Calculated properties

ZnTe, +1.2% biaxial strain in the (001) plane | revPBE+D3(BJ) (remark: without LO-TO splitting) | ω_max(Γ) 188 1/cm; vs experimental value: unstrained ZnTe (zinc blende, F-43m): highest zone-centre phonon 177 cm⁻¹ (single crystal, 300 K, off-resonance Raman)
Hf₂SnZrSi₄O₁₆ in Immm, #71, -3.6% biaxial strain in the (001) plane | HSE06@PBE | computed band gap 4.31 eV
CsCl-type AlIr, at 3 GPa | DFT (LDA) | computed band gap 0.00 eV
Cu₂SeTe in P-6m2, #187 | DFT (r2SCAN) | density of states within about 0.2 eV of the Fermi energy 0.575 states/eV per atom | mean Fermi speed 6.322 10⁵ m/s
PbSi₂Ge₃ in Cm, #8 | DFT (r2SCAN) | cell volume per atom 24.3 Å³/atom
perovskite BaZrS3 in Pnma, +1% biaxial strain in the (100) plane | DFT (PBEsol) | computed min. direct gap 0.636 eV; vs experimental value: unstrained BaZrS3 (distorted perovskite, Pnma): band gap 1.85 eV (ceramic, optical measurement)
ZnCdMg₂O₄ in Pm, #6, +1.12% shear strain between [001] and [010] | DFT (PBEsol) | effective mass of electrons 0.22 m_0
AlLiSe₂ in R-3m, #166 | PBE+D3(BJ) | directional harmonic mean hole mass ⟨1/mh*⟩⁻¹ 0.482 m_0
InAl2PAs2 in Imm2, -2.4% biaxial strain in the (010) plane | DFT (PBE) | longest P–neighbour distance in the first coordination sphere 2.537 angstrom | strain perpendicular to the (010) plane 1.626 %
NbBiO₄ in Pnna, #52 | DFT (PBEsol) | energy relative to the P-4m2 phase -228.8 meV atom⁻¹
GeSi₇ in P-43m, #215, +2% uniaxial strain along [111], other dimensions held | HSE06@PBE | computed min. direct gap 0.922 eV
Nd2Fe3Ni9As7 in P-6 | DFT (PBE) | formation energy from the elements -0.50 eV per atom